According to HSE06, PdAu4FeSb (P4/mmm) (remark: not the ground state) has a net magnetization of 0.00 μB per atom.
According to PBEsol, Ag3CuBr8 (R-3m) has a heat of formation of -0.28 eV per atom.
According to SOGGA, Al2CuAgS4 (I-42m) (under 10 GPa pressure) has a mean atomic volume of 17.4 Å3/atom.
At the r2SCAN level, HfCr4Al3 (P4/mmm) shows an aggregate shear-wave velocity V_S of 3.815 km s⁻¹ and a θ_D from elastic constants of 509.8 K.
At the AM05 level, Ni4S (I-42m) (in the unit cell of Pd4S) shows a net magnetization of 0.33 μB per atom.
At the HSE06 level, Mg3La3Pt2Pd (P-62m) (+1% biaxial strain in the (0001) plane) shows an average DOS within approximately ±0.2 eV of the Fermi level of 0.615 states/eV per atom.
At the r2SCAN level, Sn6NiCo5 (Cmmm) (in the unit cell of Co5NiAl6) shows a computed E_gap of 0.00 eV.
At the rigid-ion Morse (force field) level, Ruddlesden–Popper Sr3Ti2O7 (I4/mmm) (+1.5% biaxial strain in the (100) plane) shows a mean atomic volume of 13.3 Å3/atom. In experiments on unstrained Sr3Ti2O7 (I4/mmm), the volume is 12.92 Å³/atom (diffraction).
According to MACE-MPA-0 (machine-learned potential), Al2CoIr2MnTi2 (P-4m2) has a heat of formation of -0.76 eV per atom.
At the rVV10 level, C10H4Br4N2 (Cc) (under 6 GPa pressure) (remark: doubtful: the cell isn't fully relaxed) shows a mean atomic volume of 12.1 Å3/atom. When C10H4Br4N2 (Cc) at ambient pressure is measured, the volume is 15.21 Å³/atom (110 K, diffraction).
At the HSE06 level, Al2InC (P63/mmc) shows a computed E_gap of 0.00 eV.
At the SOGGA level, tetragonal CdCu2GeSe4 (under biaxial strain of -3% in the (100) plane) shows a mean atomic volume of 21.9 Å3/atom.
According to r2SCAN, Co3Ni3RuTi (Amm2) (in the unit cell of TiRuNi3Al3) (remark: doubtful: the cell isn't fully relaxed) has a net magnetization of 0.95 μB per atom.
At the HLE17 level, SnZnSe3 (R-3) shows a CBM effective mass of 0.10 mₑ.
According to HISS, ordered Hf0.5Ti0.5NiGe2 (P4mm) has a computed E_gap of 0.00 eV.
According to PBEsol, Cu5Pt4Co3 (P3m1) ([11-20] axis strained uniaxially by -0.75%) has a mean atomic volume of 12.6 Å3/atom.
At the rMS-RPBEl level, TiAu4 (Pnma) shows a computed E_gap of 0.00 eV.
According to MACE-MPA-0 (machine-learned potential), CoTi2Se4 (C2/m) has a heat of formation of -0.92 eV per atom.
According to rMS-RPBEl, Fe5Ga2Al (I4/mmm) (spins ferromagnetic) (remark: doubtful: it relaxed to a cell whose proportions differ from the given one's by over 8%) has a mean atomic volume of 12.4 Å3/atom.
At the TM level, Pd3Cu5Co (Imm2) (remark: doubtful: the cells may be in different spin or electronic states, so their differences needn't come from the stated change) shows a net magnetization of 0.25 μB per atom.
According to PBEsol, YbLiS2 (R-3m) has a bulk modulus of 56 GPa.
According to HSE06, MnVBaP2 (I-4m2) (under biaxial strain of -1.5% in the (001) plane) (remark: doubtful) has an average DOS within approximately ±0.2 eV of the Fermi level of 0.167 states/eV per atom, an electron spin polarization in an energy window around E_F of -92.79 % and a largest local spin magnetic moment μ_spin of 3.733 μB.
At the LDA level, α-B2O3 (P3121) (+3% uniaxial strain along [0001], other dimensions held) shows a computed direct band gap of 6.364 eV.
At the PBEsol level, Ti3Re8Al (P3m1) shows an average DOS within approximately ±0.4 eV of the Fermi level of 0.811 states/eV per atom.
According to r2SCAN+D3(BJ)-ATM, thiourea (CH4N2S) phase VI (Pnma) (under 4 GPa pressure) has a harmonic mean of the directional hole effective masses of 1.552 mₑ.
According to r2SCAN, Ru6MnTa (P4/mmm) (remark: doubtful) has an average DOS within approximately ±0.2 eV of the Fermi level of 1.012 states/eV per atom, an electron spin polarization in an energy window around E_F of 3.45 % and a largest local spin magnetic moment μ_spin of 3.240 μB.
According to r2SCAN, Fe3Pt2Pd3 (R-3m) (remark: not the ground state) has a computed E_gap of 0.00 eV.
According to HSE06+BSE, GaCs2H4F (P4/mmm) has a binding energy E_b of the lowest-energy direct exciton of 0.833 eV.
According to r2SCAN+SOC, HfPo (P63/mmc) (remark: doubtful) has a mean magnitude of the group velocity on the Fermi surface of 3.681 10⁵ m/s.
At the HSE06 level, Ag2ZnSnS4 (I-42m) (at 6 GPa) shows a mean atomic volume of 21.3 Å3/atom.
According to evGW0@PBEsol, CaHF (Pmmn) has a computed direct band gap of 5.477 eV and a median photon energy of the optical transitions of 12.53 eV.
At the BEEF-vdW level, NbTaSi3C5 (P3m1) ([1-100] axis strained uniaxially by -1%) shows a mean atomic volume of 12.0 Å3/atom.